Task: estimate the LDA result for CaCu₂Al in R-3m, #166.
Answer: formation enthalpy -0.27 eV atom⁻¹

Task: estimate the r2SCAN result for YRhH₆ in R-3m, #166 (-3% [0001] uniaxial strain).
Answer: volume 8.1 Å³/atom

Task: estimate the HSE06 result for Bi2Ga2S3Te3 in R3m.
Answer: calculated band gap 0.47 eV

Task: estimate the PBEsol result for ordered TiW₀.₅Mo₀.₅Co₄ in P3m1, #156 (applied [0001]–[1-100] shear of +1.8%).
Answer: magnetic moment per atom 0.40 Bohr magnetons per atom

Experiment gives unstrained TiRu (B2, Pm-3m) a band gap of 0 eV (a metal, no gap).
Task: estimate the PBEsol result for B2 TiRu in Pm-3m, #221 (applied [110]–[001] shear of +6.75%).
Answer: calculated band gap 0.00 eV

Task: estimate the OFR2 result for VMn₂GaO₆ in R3, #146 (ε_biax = +1.6% in the (0001) plane).
Answer: DOS near EF (about ±0.2 eV) 0.324 states/eV per atom, spin polarization near the Fermi level 100 % and largest atomic spin magnetic moment 4.075 Bohr magnetons

Task: estimate the r2SCAN result for a 2D slab of magnesium iodide.
Answer: nearest-neighbor distance averaged over all atoms 2.932 Å, geometric thickness (center to center of the outermost atoms) 3.328 Å, unit cell dimension a 4.181 Å and average distance from the Mg site to its 6 nearest neighbors 2.932 Å

Task: estimate the r2SCAN result for Ge₇C in Pmm2, #25 (ε_biax = +3% in the (010) plane, all other strains zero).
Answer: nearest-neighbor distance averaged over all atoms 2.267 Å, distance from germanium to the closest atom in its first coordination shell 2.044 Å and maximum first-shell Ge–neighbour separation r_max 2.548 Å

In experiments on Cu3As (P-3c1), the volume is 13.48 Å³/atom (diffraction).
Q: What does MS-PBEl give for tricopper arsenide in Pm-3n, #223?
A: The volume is 12.9 Å³/atom.

Task: estimate the PBEsol result for HfZrO4 in I41/a (+1% biaxial strain in the (001) plane, other dimensions held).
Answer: nearest-neighbor distance averaged over all atoms 2.067 Å, distance from hafnium to the closest atom in its first coordination shell 2.063 Å and maximum first-shell Hf–neighbour separation r_max 2.063 Å

Q: What does HSE06+D3(BJ) give for C₈H₆BrN₃O₂ in P-1, #2 (2 GPa)?
A: The calculated direct gap Eg,dir is 3.866 eV.

Task: estimate the r2SCAN result for BaMgNi5P2 in P4/mmm (-0.5% uniaxial strain along [110]).
Answer: volume 15.5 Å³/atom

Task: estimate the rSCAN result for Zr₂Rh in I4/mmm, #139.
Answer: DOS near EF (about ±0.2 eV) 0.741 states/eV per atom and Fermi velocity averaged over the Fermi surface 3.629 10⁵ m/s

Q: What does PBEsol give for zinc metasilicate in R32, #155 (ε_biax = -1.5% in the (0001) plane)?
A: The strain component in the direction normal to (0001) is 0.868 %.

Q: What does PET-OMAD-S (machine-learned potential) give for SrPtPb in P213 (+3% biaxial strain in the (001) plane)?
A: The volume is 30.2 Å³/atom.

Q: What does PBEsol+SOC give for Y₂Mn₃NiSi₄ in P-4m2, #115?
A: The DOS near EF (about ±0.2 eV) is 0.584 states/eV per atom, the largest atomic spin magnetic moment is 2.044 Bohr magnetons and the largest magnitude of the atomic orbital moment μL is 0.029 Bohr magnetons.